DFT results

Tersoff (force field) gives zinc blende gallium nitride (uniaxial [001] strain of +0.75%) a volume of 11 A^3/atom. When unstrained GaN (P63mc) is measured, the volume is 11.52 Å³/atom (diffraction).
PBE predicts that PbSnSTe (R3m, rhombohedral) ((11-20) plane strained biaxially by +2.4%) has a volume of 31 A^3/atom.
GW (G₀W₀@PBE) predicts that 2H-silicon carbide (P6_3mc, hexagonal) ((10-10) plane strained biaxially by +2.4%) has a theoretical bandgap of 2.9 eV. In experiments on unstrained SiC (2H, P63mc), the band gap is 3.2 eV.
PBEsol gives Si3GeSn2 (Cm, monoclinic) (uniaxial [001] strain of -2.25%) a maximum first-shell bond length around tin of 2.747 Å and an average transverse strain of 0.561 %.